Simulation summary

intermetallic LiAl [#166], neutral Li-on-Al antisite, +2% biaxial strain in the (111) plane, 32-atom supercell; PBE; density of states within about 0.4 eV of the Fermi level: 0.174 states/eV per atom
galena (PbS) [#225], (001)-oriented surface, d_slab = 11.8 Å; LAK; electron affinity: 2.6 eV; vs lab value: PbS (Fm-3m): electron affinity 4.6 eV (300 K)
intermetallic AgCoAl(110) slab [#107], d_slab = 8.2 Å; PBEsol; work function: 4.7 eV
molybdenum rhenium sulfide MoReS4 [#6], isolated sheet, layer count 1; r2SCAN+SOC; density of states within about 0.2 eV of the Fermi level: 0.469 states/eV per atom
tin silicide Sn2Si3 [#12], Sb atom occupying a Sn lattice site (next to 1 Si and 3 Sn), 1/12 substitution; BLYP (remark: doubtful: it includes the strain energy of another functional's geometry); substitution energy: 0.3 eV
sphalerite-type CdSe(110) slab, d_slab = 8.8 Å; LDA (remark: doubtful: it includes the strain energy of another functional's geometry); surface energy: 0.4 J/m2
zirconium sulfide ZrS2 [#14], (001)-oriented surface, d_slab = 12.4 Å; r²SCAN; electron affinity: 4.3 eV
cubic double perovskite Ba2YNbO6; PBEsol (remark: doubtful: it includes the strain energy of another functional's geometry); energy of formation: -3.2 eV/atom
indium telluride InTe [#187]; r2SCAN+D3(BJ); volume: 36 Å³/atom; vs lab value: InTe (Fm-3m): volume 29.22 Å³/atom (diffraction)
Sn2S3Se [#6], isolated sheet, 2-layer stack; r2SCAN+rVV10; hole mass (harmonic mean over directions): 0.471 m_e
iridium platinum germanide IrPtGe2 [#31], (100)-oriented surface, d_slab = 5.5 Å; r²SCAN; mean distance to the nearest neighbour: 2.443 Å; distance between the film's outermost nuclei: 3.672 Å; shortest distance between two atoms: 2.420 Å
intermetallic FePt(11-20) slab [#166], d_slab = 5.4 Å; EAM (force field); surface energy: 2.8 J/m2
scandium gallium aluminum phosphide ScGaAl2P4 [#6]; PBE0; theoretical band gap: 3.0 eV
Ga4SbAs3 [#215]; LDA; energy of formation: -0.3 eV/atom
rhenium molybdenum oxide ReMoO6 [#99], neutral H at an interstitial site, 32-atom cell, μi = μi(pure element); PBE (remark: doubtful); defect formation energy: -0.5 eV
copper tin oxide CuSnO2 [#99], isolated sheet, 2-layer stack; r²SCAN (remark: doubtful); work function: 5.0 eV